Task: estimate the r²SCAN result for antiperovskite Ca3TlN.
Answer: magnetization M 0.00 Bohr magnetons per atom

Task: estimate the HSE result for rhombohedral BiAlO3 [No. 161].
Answer: volume 11.1 Å3/atom

Q: What does r2SCAN+U give for ScVCl2F4 [P1] (gap: own, wavelength: 589, thickness: 500)?
A: The computed optical absorption edge minus bandgap is 0.16 eV, the computed EP at the smallest direct gap is 0.01 eV, the optical absorption coefficient α at 589 nm is 0.00 per μm, the theoretical maximum solar cell efficiency for a film 500 nm thick is 10.7 %, the refractive index at 589 nm is 1.86 and the refractive-index anisotropy at 589 nm is 0.200.

Q: What does PBEsol against the same mixture give for the rhodium palladium arsenide RhPdAs [No. 62] (compare: mixture)?
A: The PBEsol energy relative to the mixture of competing phases is -43 meV per atom.

Task: estimate the r²SCAN result for the cesium potassium iridium oxide Cs2KIrO6 [No. 225].
Answer: E_form -1.15 eV per atom

Q: What does HSE give for the cesium mercury zinc fluoride Cs2HgZnF6 [No. 225]?
A: The computed minimum direct energy gap is 3.78 eV, the theoretical density is 6.24 g/cm^3 and the E_hull (compound itself excluded from the hull) is 6 meV per atom.

Task: estimate the r²SCAN result for the cadmium cobalt manganese selenide CdCoMnSe4 [No. 74].
Answer: theoretical density 5.93 g/cm^3, E_hull (compound itself excluded from the hull) 85 meV per atom, crystal binding energy relative to isolated atoms 3.28 eV per atom and density of states at the Fermi energy 0.17 per eV per atom

Task: estimate the PBE against the same mixture result for Gd(OH)3·H2O [No. 4] (compare: mixture).
Answer: ΔE_PBE vs. competing-phase mixture 11 meV per atom

Q: What does HSE give for Na2GeTeO6 [No. 146]?
A: The computed minimum direct energy gap is 5.08 eV.

Q: What does r²SCAN give for thortveitite-type Ca2As2O7?
A: The E_form is -2.27 eV per atom.

Task: estimate the r2SCAN, for the best-conducting or the mean polarisation result for the protactinium osmium rhodium phosphide Pa3Os2RhP3 [No. 156] (wavelength: 633, thickness: 10).
Answer: energy of the lowest-lying plasmon mode for the most conducting or the mean polarization 17.47 eV

Q: What does HSE give for the lanthanum yttrium oxide LaYO3 [No. 8]?
A: The computed bandgap energy is 5.09 eV.

Task: estimate the r²SCAN result for the barium manganese nickel phosphide BaMn3NiP3 [No. 129].
Answer: magnetization M 0.00 Bohr magnetons per atom

Q: What does r2SCAN+rVV10 give for Cs2CaScI6 [Imm2]?
A: The theoretical density is 4.37 g/cm^3, the E_hull (compound itself excluded from the hull) is 8 meV per atom and the crystal binding energy relative to isolated atoms is 3.34 eV per atom.

Q: What does r2SCANh give for the barium zinc sulfide Ba2ZnS3 [No. 62]?
A: The computed minimum direct energy gap is 2.95 eV and the theoretical density is 4.49 g/cm^3.
When Ba2ZnS3 (Pnma) is measured, the band gap is 3.18 eV (powder, optical absorption spectrum) and the density is 4.5 g/cm³ (orthorhombic, experimental).

Task: estimate the spin-polarised G0W0@r2SCAN result for rutile-type FeF2 (start: r²SCAN).
Answer: lowest empty d level relative to the conduction band minimum (G0W0 on top of r²SCAN) 0.79 eV

Q: What does r2SCAN+rVV10 give for TaCCl6F2 [No. 1]?
A: The volume is 23.1 Å3/atom.

Q: What does derived from G0W0 with the Bethe-Salpeter equation (from r2SCAN) give for the potassium calcium bromide KCaBr3 [No. 221]?
A: The computed absolute difference between the optical band gap and 5.2 eV is 0.83 eV.

Task: estimate the GGA-PBE result for β-Fe2O(PO4).
Answer: magnetization M 0.00 Bohr magnetons per atom

Q: What does r²SCAN give for Li3CeSb2 [P-3m1]?
A: The volume is 22.8 Å3/atom.

Task: estimate the HSE result for Bi2AsS2 [No. 12].
Answer: computed bandgap energy 0.58 eV

Q: What does r²SCAN give for Ba2FeTaO6 [Fm-3m]?
A: The E_form is -2.92 eV per atom.

Task: estimate the GGA-PBE result for Sr2CoO3Cl [No. 129].
Answer: theoretical density 4.68 g/cm^3, E_hull (compound itself excluded from the hull) 26 meV per atom, crystal binding energy relative to isolated atoms 4.83 eV per atom and density of states at the Fermi energy 0.31 per eV per atom

Q: What does r²SCAN give for the manganese silicide Mn4Si [No. 12]?
A: The magnetization M is 0.00 Bohr magnetons per atom.